We ran r²SCAN+rVV10 on Tl$_{5}$VO$_{5}$ (P1) and found that its G is 11 GPa and its Young modulus is 30 GPa. When CaNiSn$_{3}$ (I4mm) is calculated with r²SCAN, the G is 20 GPa and the Young modulus is 53 GPa. We ran r²SCAN+U on Cs$_{4}$FeRuO$_{6}$ (P2/c) and found that its G is 19 GPa and its Young modulus is 50 GPa. When GaAl$_{2}$C (R$\bar{3}$m) is calculated with r²SCAN, the G is 59 GPa and the Young modulus is 151 GPa. We ran r²SCAN+U on CuMnCrO$_{4}$ (P4$_{1}$22) and found that its G is 68 GPa and its Young modulus is 182 GPa. We ran r²SCAN on Zn3TiVN5 (P21) and found that its G is 65 GPa and its Young modulus is 172 GPa. When ZnHfN2 (Pmc21) is calculated with GGA-PBEsol, the G is 46 GPa and the Young modulus is 125 GPa. When GaSe (P-6m2) is calculated with r²SCAN+rVV10, the G is 20 GPa and the Young modulus is 49 GPa. When Ni$_{2}$Be$_{2}$P (P3m1) is calculated with r²SCAN, the G is 93.4 GPa and the Young modulus is 238 GPa. We ran GGA-PBEsol on Zr$_{4}$B$_{4}$BiS (P$\bar{6}$m2) and found that its G is 114 GPa and its Young modulus is 279 GPa. When CsTlCu$_{2}$O$_{2}$ (P$\bar{4}$m2) is calculated with r²SCAN+U, the G is 6 GPa and the Young modulus is 16 GPa. We ran r²SCAN on CeN (P63mc) and found that its G is 26 GPa and its Young modulus is 71 GPa. We ran r²SCAN+rVV10 on SrZrTe2 (P63/mmc) and found that its G is 37 GPa and its Young modulus is 92 GPa. When ordered BeTe$_{0.8}$S$_{0.2}$ (I$\bar{4}$) is calculated with r²SCAN+rVV10, the G is 47 GPa and the Young modulus is 115 GPa. We ran r²SCAN on La$_{3}$AlPo$_{6}$ (Cmc2$_{1}$) and found that its G is 15 GPa and its Young modulus is 39 GPa. When MnFeCo$_{2}$ (Fm$\bar{3}$m) is calculated with r²SCAN, the G is 123 GPa and the Young modulus is 306 GPa. When Ta$_{2}$SiO$_{6}$ (P4$_{2}$/mnm) is calculated with r²SCAN, the G is 148 GPa and the Young modulus is 379 GPa. We ran GGA-PBEsol on Pt$_{4}$ZnSi$_{3}$ (R3) and found that its G is 31 GPa and its Young modulus is 88 GPa. We ran r²SCAN on CaHfNi$_{2}$Sb$_{2}$ (I$\bar{4}$2d) and found that its G is 64 GPa and its Young modulus is 157 GPa. We ran r²SCAN+rVV10 on K2AuBi (Cmcm) and found that its G is 8 GPa and its Young modulus is 21 GPa. We ran r²SCAN+U on Mg2NiO3 (P-3m1) and found that its G is 126 GPa and its Young modulus is 306 GPa. We ran r²SCAN on Mg$_{2}$ZnGa$_{4}$ (I4/mmm) and found that its G is 28 GPa and its Young modulus is 74 GPa. When SmWO$_{3}$N (P$\bar{1}$) is calculated with r²SCAN, the G is 47 GPa and the Young modulus is 125 GPa. As measured, Ga2Se3 (F-43m) has a Young's modulus of 60.5 GPa (Berkovich nanoindentation). We ran r²SCAN+rVV10 on β-Ga2Se3 (Cc) and found that its G is 25 GPa and its Young modulus is 61 GPa.